Calculated properties

formula  symmetry  system  method  remark  result  measured
Au2PdIn  I4/mmm  -  PET-OMat-S (machine-learned potential)  -  V/N 18.0 Å³/atom  -
HfGa7  Fm-3m  -  PET-OMat-S (machine-learned potential)  without LO-TO splitting  highest phonon wavenumber at q = 0 (without LO–TO splitting) 205 cm-1  -
Ta3PdZn2  P4/mmm  -  AM05  -  calculated bandgap 0.00 eV  -
Ca2MgPd2  Immm  +2.4% biaxial strain in the (001) plane, other dimensions held  AM05  -  density of states within about 0.2 eV of the Fermi energy 0.428 states/eV per atom  -
NiTe  Cmcm  -  HISS+SOC  -  V/N 19.0 Å³/atom  NiTe (P63/mmc): volume = 18.15 Å³/atom (diffraction)
N2S3O  Cc  at 2 GPa  HSE06+D3(BJ)  -  calculated bandgap 3.00 eV  -
NbZr3C2N2  Cmmm  -  GGA-PBEsol  -  B0 273 GPa  -
Rb2PdSe2  Immm  -  GGA-PBEsol  doubtful  one-third of the trace of the high-frequency dielectric tensor 6.459; directionally averaged long-wavelength refractive index 2.541  -
Li2MgZnH6  R3  -  GW (G0W0 from PBE)  -  calculated Eg (direct) 4.258 eV  -
InBiTa2O8  P-1  +1.6% biaxial strain in the (001) plane, other dimensions held  HSE  -  calculated bandgap 4.39 eV  -
Pd2Cu2InSn  I4mm  -0.8% biaxial strain in the (110) plane  GGA-PBEsol  -  V/N 16.2 Å³/atom  -
ordered Nb0.125Ta0.875  P4/mmm  -  GGA-PBEsol  -  B0 204 GPa  -
LuIr  P63/mmc  -2.4% uniaxial strain along [0001]  N12  -  density of states within about 0.2 eV of the Fermi energy 1.008 states/eV per atom; average band velocity magnitude at EF 3.842 10⁵ m/s; uniaxial tensile stress (negative in compression) -2.436 GPa  -
SrHg2Ge2  I4/mmm  on the lattice of SrHg2In2  PET-OMAD-S (machine-learned potential)  -  lowest optical phonon frequency at Γ (imaginary shown as negative) -47.18 cm-1  -
TaNb2C  P63/mmc  -  HSE  -  V/N 15.2 Å³/atom  -
FeGe2  I4/mcm  +0.8% biaxial strain in the (110) plane  OFR2  -  net magnetization 0.46 Bohr magnetons per atom  -
Na2TeO4  I4/mmm  -  LDA  -  V/N 12.7 Å³/atom  Na2TeO4 (Pbcn): volume = 13.22 Å³/atom (diffraction)
Na2SiS3  Cmc21  on the lattice of Ag2SiS3  r²SCAN  -  average nearest-neighbor distance 2.229 Å; average Na-site bond length (4 nearest neighbors) 2.590 Å  -
MgLa2SiO6  I4/m  -1.2% biaxial strain in the (001) plane  r2SCAN+D3(BJ)-ATM  -  one-third of the trace of the high-frequency dielectric tensor 4.377; directionally averaged long-wavelength refractive index 2.092; ne − no 0.037  -
NbCo5  P-62m  on the lattice of MnCo5  r²SCAN  -  density of states within about 0.2 eV of the Fermi energy 1.021 states/eV per atom; spin polarization near the Fermi level -39.33 %; highest spin moment of any atom 1.557 μB  -
Nb6Cr  C2/m  -1% uniaxial strain along [100]  GGA-PBEsol  without LO-TO splitting  highest phonon wavenumber at q = 0 (without LO–TO splitting) 237 cm-1  -
CaCd2Al2Se6  P1  -  GGA-PBEsol  -  B0 30 GPa  -
BaY  P-6m2  -  LDA  -  V/N 37.3 Å³/atom  -
RbClF2  C2/m  -  r²SCAN  without LO-TO splitting  highest phonon wavenumber at q = 0 (without LO–TO splitting) 458 cm-1  -
Sr2OTe  P4/nmm  -  DD-RSH-CAM+SOC  -  calculated bandgap 3.24 eV  -
NiAu2In4  R-3m  -  WC  -  density of states within about 0.2 eV of the Fermi energy 0.419 states/eV per atom  -
Ba4SeS2Te  Pmmm  -  MGGAC  -  orientationally averaged effective hole mass (harmonic average) 0.595 mₑ  -
Nb3Mo2Co  P4/mmm  -  HSE  without LO-TO splitting  highest phonon wavenumber at q = 0 (without LO–TO splitting) 272 cm-1  -
InAl5GaP4Sb3  Cm  -  GGA-PBEsol  -  B0 66 GPa  -
La2GaCoO6  R-3  on the lattice of La2InGaO6  r2SCAN-L  doubtful: the cell isn't fully relaxed  net magnetization 0.20 Bohr magnetons per atom  -
Zr2ZnN  R-3m  -  mBEEF  -  V/N 16.0 Å³/atom  -
SrNiF6  R-3m  -  LDA  -  formation energy -2.65 eV atom⁻¹  -